| Crystal | Space group | System | Method | Remark | Calculated smallest direct gap [eV] | experiment |
|---|---|---|---|---|---|---|
| alumotantite (AlO<sub>4</sub>Ta) | - | (010) face, film thickness 16.9 Å | GGA-PBE | - | 3.323 | - |
| Sn4Se5S3 | Cm | sheet, 3 layers | DFT-LDA | - | 0.770 | - |
| 3C-CSi | #216 | (110) face, d<sub>slab</sub> = 15.5 Å, hydrogen termination | PBE+D3 | - | 1.708 | bulk CSi (3C, F-43m): smallest direct gap = 6.0 eV (298 K) |
| AlCoO<sub>3</sub> | #148 | (0001) face, film thickness 8.6 Å | DFT-LDA | - | 1.263 | - |
| HO<sub>2</sub>Sc | #36 | free-standing 2D crystal, 3-layer slab | rev-vdW-DF2 | doubtful | 3.956 | - |
| KO3Br | R3m | (11-20) surface, 5.9 Å film | HSEsol | - | 6.093 | - |
| rock-salt SrO | Fm-3m | (110) surface, 7.2 Å film | GGA-PBEsol | - | 1.970 | bulk SrO (NaCl type, Fm-3m): smallest direct gap = 5.79 eV (single crystal, 2 K, direct gap at X point) |
| Ba<sub>2</sub>ClP | #166 | - | GGA-PBEsol | - | 1.038 | - |
| SnSb2Te4 | R-3m | sheet, 2 layers | r²SCAN+rVV10 | - | 0.452 | - |
| rocksalt PbTe | - | (001) face, film thickness 16.4 Å | HSE06 hybrid DFT | - | 1.307 | bulk PbTe (rocksalt, Fm-3m): smallest direct gap = 0.32 eV (300 K, direct) |
| Ge<sub>2</sub>SiSn | #122 | (110) face, d<sub>slab</sub> = 4.1 Å, hydrogen termination | HSE06@PBE | - | 2.656 | - |
| LaLuO<sub>3</sub> | #156 | - | HSE06@PBE | - | 6.300 | LaLuO3 (perovskite, Pnma): optical gap = 5.6 eV |
| 2H-S<sub>2</sub>Sn | #164 | - | revTPSS | - | 1.843 | smallest direct gap = 2.88 eV (optical measurement) |
| CdP<sub>2</sub>Si | #160 | (11-20) face, film thickness 7.8 Å | revPBE | - | 0.727 | bulk CdP2Si (chalcopyrite, I-42d): smallest direct gap = 2.75 eV (300 K, A, B, C transitions unresolved, electroreflectance) |
| Ge5Si | Imm2 | - | HSE06@PBE | - | 1.134 | - |
| zincblende SeZn | #216 | (110) face, film thickness 16.2 Å | r2SCAN meta-GGA | - | 2.046 | bulk SeZn (F-43m): band gap = 2.8 eV (0 K) |